First-principles data

* Mo3S4Te2 (P3m1): rev-vdW-DF2 volume 20.7 Å³ per atom
* C10H6N2O2 (P-1): r2SCAN+D3(BJ) volume 10.5 Å³ per atom [lab value: volume = 11.17 Å³/atom (293 K, diffraction)]
* Zn2InSb2 (I4/mmm), +2.4% biaxial strain in the (110) plane: r²SCAN volume 25.8 Å³ per atom
* ordered NaIn0.5Ga0.5Se2 (I-4): AM05 volume 28.8 Å³ per atom
* AuPd3 (Cmmm), at 3 GPa: HSE volume 15.3 Å³ per atom
* PtCu5Al4 (P3m1): MACE-MPA-0 (machine-learned potential) volume 13.9 Å³ per atom
* BaAl2ZrO6 (P4/mmm), at 5 GPa: optB88-vdW volume 10.4 Å³ per atom
* Na2InBS4 (I-4): PET-OMAD-S (machine-learned potential) volume 21.2 Å³ per atom
* L12 Ni3Fe (Pm-3m): r²SCAN volume 10.8 Å³ per atom [lab value: volume = 11.14 Å³/atom (diffraction)]
* Ga4SnSb2Te (Fmm2), (001)-plane biaxial strain: +2.4%: r2SCAN+D3(BJ) volume 29.7 Å³ per atom
* Y2Mo2O7 pyrochlore, -0.8% axial strain in the [001] direction: r²SCAN volume 12.3 Å³ per atom [lab value: unstrained Y2Mo2O7 (Fd-3m): volume = 12.17 Å³/atom (diffraction)]
* rocksalt cadmium(II) telluride: LAK volume 30.3 Å³ per atom [lab value: CdTe (F-43m): volume = 34.01 Å³/atom (diffraction)]
* Pd2AuMg (P42/mmc), +1.5% uniaxial strain along [110]: EAM (force field) volume 17.0 Å³ per atom
* V3Pd2Pt (P4/mmm), +0.8% axial strain in the [110] direction: r²SCAN volume 13.9 Å³ per atom
* XeF4 (xenon(IV) fluoride) (I4/m), at 4 GPa: r2SCAN+D3(BJ) volume 13.5 Å³ per atom
* Ir3Fe3Cu2 (Cmmm), (001)-plane biaxial strain: -1.2%: GGA-PBEsol volume 12.3 Å³ per atom